Computed values

compound & symmetry & system & theory & remark & result & measured \\
\hline
MnP-type platinum silicide & - & - & PBEsol & - & density of electronic states g(E) within roughly 0.4 eV on either side of the Fermi level 0.243 states/eV per atom & - \\
NiRb2Te2 & Immm, #71 & - & PBEsol & - & calculated bandgap 0.32 eV & - \\
Zn2Cd2MgO5 & C2/m, #12 & - & PBE & doubtful: the gap is so narrow that the bands may be inverted & hole eff. mass (directional harmonic avg.) 1.125 m₀ & - \\
Ru2Ta4C3N3 & P-62m, #189 & - & PBEsol & - & V/N 10.5 Å3/atom & - \\
C15 Fe2Zr & - & -0.75% uniaxial strain along [110] & PBEsol & - & V/N 13.9 Å3/atom & unstrained Fe2Zr (Fd-3m): volume 14.83 Å³/atom (diffraction) \\
SnSi3C2Ge2 & P3m1, #156 & - & PET-MAD-S 1.6 (machine-learned potential) & - & enthalpy of formation 0.39 eV atom⁻¹ & - \\
3R-niobium disulfide & R3m, #160 & - & vdW-DF-cx & - & density of electronic states g(E) within roughly 0.2 eV on either side of the Fermi level 0.861 states/eV per atom; mean Fermi velocity ⟨v_F⟩ 2.511 10⁵ m/s & - \\
Ga3AlN4 & Pm & -3% biaxial strain in the (001) plane & PBE0@PBE & - & calculated minimum direct energy gap 4.373 eV & Ga3AlN4 (alloy, P63mc): band gap 3.95 eV (film, 106 nm, 300 K, spectroscopic ellipsometry) \\
Co3PdGe2Si2 & Pm, #6 & - & PBE & - & density of electronic states g(E) within roughly 0.2 eV on either side of the Fermi level 0.401 states/eV per atom & - \\
baddeleyite-type hafnium oxide & - & -0.5% biaxial strain in the (100) plane & LDA (VWN) & - & hole eff. mass (directional harmonic avg.) 2.420 m₀ & - \\
CuSO4 & Pmn21 & - & PBE & - & enthalpy of formation -1.01 eV atom⁻¹ & CuSO4 (Pnma): formation enthalpy -184 kcal/mol (298 K, anhydrous crystalline) \\
Hg3CdTe4 & P-4m2, #115 & - & PET-MAD-S 1.6 (machine-learned potential) & - & V/N 35.5 Å3/atom & - \\